We ran DFT-r2SCAN on rocksalt vanadium(III) nitride (space group Fm3̄m, #225) and found that its mean atomic volume is 8.7 A^3/atom. Measurements on it find a volume of 8.77 Å³/atom (diffraction).
When trigonal gallium aluminum arsenide Ga₂AlAs₃ (space group P3m1, #156) is calculated with DFT-PBEsol, the mean atomic volume is 22.8 A^3/atom.
We ran PET-OMAD-S (machine-learned potential) on Au2Bi (space group Fd-3m) (at 1 GPa) and found that its mean atomic volume is 20.6 A^3/atom. As measured, Au2Bi (Fd-3m) at ambient pressure has a volume of 20.87 Å³/atom (diffraction).
When AuBiZr2O6 (space group P4/mmm) (at 6 GPa) is calculated with DFT (LDA), the mean atomic volume is 12.9 A^3/atom.
We ran GFN1-xTB (tight binding) on monoclinic cobalt nickel silicide Co₃NiSi₈ (space group C2/m, #12) (+1.6% biaxial strain in the (100) plane) and found that its mean atomic volume is 14.1 A^3/atom.
We ran PET-OMat-S (machine-learned potential) on rhombohedral InLiPI (space group R3m, #160) and found that its mean atomic volume is 26.6 A^3/atom.
When rhombohedral BiLi₂SbO₆ (space group R3, #146) (+1.6% biaxial strain in the (0001) plane) is calculated with DFT-PBEsol, the mean atomic volume is 12.2 A^3/atom.
When tetragonal GeSiO₄ (space group I4̄, #82) (+1% uniaxial strain along [001]) is calculated with DFT-PBEsol, the mean atomic volume is 15.5 A^3/atom.
We ran DFT-PBEsol on YNiC2 (space group Amm2) (-1% biaxial strain in the (001) plane) and found that its mean atomic volume is 11.7 A^3/atom.
We ran DFT-PBE on NiAl2In (space group P2/m) (-1.2% biaxial strain in the (001) plane) and found that its mean atomic volume is 16.7 A^3/atom.
We ran SevenNet-l3i5+D3(BJ) (machine-learned potential) on ScIn2AlO6 (space group R3) (R3 order with 100% unlike pairs) and found that its mean atomic volume is 11.4 A^3/atom.
We ran PBE+D3(BJ) on rocksalt strontium monoxide and found that its mean atomic volume is 17.2 A^3/atom. As measured, it has a volume of 17.18 Å³/atom (diffraction).
We ran DFT-PBEsol on tetragonal zirconium titanium sulfide ZrTi₃S₈ (space group P4̄m2, #115) and found that its mean atomic volume is 20.1 A^3/atom.
When trigonal zinc tin nitride (space group P3m1, #156) is calculated with DFT-PBEsol, the mean atomic volume is 13.5 A^3/atom.
When tetragonal Mn₂ZnAl intermetallic (space group P4/mmm, #123) (+0.8% uniaxial strain along [001]) is calculated with PET-OMat-S (machine-learned potential), the mean atomic volume is 13.4 A^3/atom.
When orthorhombic hafnium niobium nitride Hf₂NbN₃ (space group Cmcm, #63) is calculated with PET-OMAD-S (machine-learned potential), the mean atomic volume is 11.1 A^3/atom.
When orthorhombic molybdenum hafnium sulfide MoHfS₄ (space group Cmmm, #65) is calculated with DFT-r2SCAN, the mean atomic volume is 20.6 A^3/atom.
We ran rigid-ion Morse (force field) on monoclinic magnesium metasilicate (space group C2/m, #12) and found that its mean atomic volume is 9.5 A^3/atom. In the lab, MgSiO3 (Pbca) shows a volume of 10.39 Å³/atom (diffraction).
We ran DFT-PBEsol on CdZnSSe (space group Pmm2) (+3.6% uniaxial strain along [010]) and found that its mean atomic volume is 23.7 A^3/atom.
When orthorhombic In₄SbBi₃ (space group Pmma, #51) is calculated with WC, the mean atomic volume is 29.5 A^3/atom.
We ran DFT-PBEsol on rhombohedral yttrium scandium indium nitride Y₂Sc₂InN₅ (space group R3m, #160) (+1.5% biaxial strain in the (0001) plane) and found that its mean atomic volume is 13.0 A^3/atom.
When Zr6FeTe2 (space group P-62m) is calculated with RPBE, the mean atomic volume is 21.7 A^3/atom.
When TaNbTe8 (space group P422) is calculated with MACE-MPA-0 (machine-learned potential), the mean atomic volume is 29.7 A^3/atom.
We ran DFT-PBE on rhombohedral SnSi₇C₈ (space group R3m, #160) and found that its mean atomic volume is 11.2 A^3/atom.